Formula, Space group, Case, lab value, Method, Average volume per atom [Å³ per atom]
Ge, Ia-3, +1.5% biaxial strain in the (110) plane, "unstrained Ge (Fd-3m): volume 22.63 Å³/atom (298 K, diffraction)", GFN1-xTB (tight binding), 23.0
TaTe₂, P6₃mc, -, TaTe2 (C2/m): volume 26.32 Å³/atom (diffraction), PBE+D3(BJ), 25.3
Tl6TeO6, R-3, +2.25% uniaxial strain along [1-100], -, PBE, 23.6
B2 TiRu, Pm3̄m, +3% uniaxial strain along [001], unstrained TiRu (Pm-3m): volume 14.42 Å³/atom (diffraction), PBE, 14.8
BaBiO2Br, I4mm, -, -, PBE+D3(BJ), 23.1
ordered WS₁.₇₅Se₀.₂₅, Pm, +1% uniaxial strain along [010], -, PBE+D3(BJ), 17.8
2H-SnS₂, P3̄m1, +1% uniaxial strain along [1-100], -, PBE+D3(BJ), 22.6
CoBr₂, P3̄m1, -, -, rev-vdW-DF2, 23.6
InAl₅N₆, Cm, -1.2% biaxial strain in the (100) plane, -, r2SCAN, 11.0
SbGaP₂, P4̄m2, -, -, PBEsol, 24.8
Ru6Ir, P-3m1, -0.8% biaxial strain in the (10-10) plane, -, SevenNet-0 (machine-learned potential), 14.0
MgO, -, -1.6% biaxial strain in the (111) plane, unstrained MgO (Fm-3m): volume 9.44 Å³/atom (diffraction), rigid-ion Morse (force field), 9.3
TaSi, Fm-3m, -, -, RPBE, 17.4
ZnSe, P4/nmm, +1.5% biaxial strain in the (001) plane, unstrained ZnSe (F-43m): volume 22.55 Å³/atom (diffraction), revPBE+D3(BJ), 20.4
ordered Sn₀.₇₅Si₀.₂₅, P3m1, -2.25% uniaxial strain along [0001], -, PBEsol, 30.3
rock-salt BaSe, Fm-3m, -, volume 35.94 Å³/atom (diffraction), LDA, 34.1